Q: What does PET-OMat-S (machine-learned potential) give for MgSe (space group I-4m2)?
A: The volume per atom is 27 A^3/atom.

Q: What does BLYP give for CrNiSe2 (space group P-31m, No. 162) (remark: not the ground state)?
A: The DOS near EF (about ±0.4 eV) is 0.671 states/eV per atom, the spin polarization near EF is 20.75 % and the highest spin magnetic moment among all atomic sites is 3.187 μ_B.

Q: What does rVV10 give for InGaSSe (space group P63mc, No. 186) ([1-100], [0001] shear strain component = +0.75%)?
A: The calculated Eg^dir is 0.295 eV.

Task: estimate the GGA-PBEsol result for Zn6S5Se (space group C222, No. 21).
Answer: volume per atom 20 A^3/atom

Task: estimate the vdW-DF2 result for C3H12GaN (space group R3m).
Answer: volume per atom 10 A^3/atom
Measurements on C3H12GaN (R3m) find a volume of 9.78 Å³/atom (150 K, diffraction).

Q: What does optB88-vdW give for RuO2 (space group P42/mnm)?
A: The calculated VBM–CBM gap is 0.0 eV.
As measured, it has a band gap of 0 eV (a metal, no gap).

Task: estimate the GGA-PBEsol result for LaScPt2Zn (space group I-4m2) (+3% biaxial strain in the (001) plane, other dimensions held).
Answer: lowest zone-center optical phonon frequency (negative if imaginary) 61.89 cm^-1

Task: estimate the DD-r²SCANH result for SiO2 (space group C2221, No. 20) ([100], [010] shear strain component = +1.2%).
Answer: calculated Eg^dir 10.57 eV
Experimentally, unstrained SiO2 (P42/mnm) has an optical gap of 8.75 eV (single crystal, 290 K, optical absorption threshold).

Task: estimate the GGA-PBEsol result for MgZn4O5 (space group R3m, No. 160).
Answer: elastic modulus C13 94.96 GPa, elastic modulus C33 226.7 GPa, elastic modulus C44 34.79 GPa, Voigt-Reuss-Hill Poisson ratio ν_VRH 0.368, polycrystalline longitudinal elastic wave velocity vl 6.157 km s⁻¹ and shear sound speed (polycrystalline) 2.817 km s⁻¹

Task: estimate the GGA-PBEsol result for ScTiN (space group P3m1, No. 156).
Answer: bulk modulus K 131 GPa

Task: estimate the SCAN result for Hf3TiSe8 (space group P1, No. 1).
Answer: harmonic mean of the directional hole effective masses 0.332 m_0

Q: What does r²SCAN+D3(BJ) give for Pt4SSe7 (space group P3m1, No. 156)?
A: The volume per atom is 21 A^3/atom.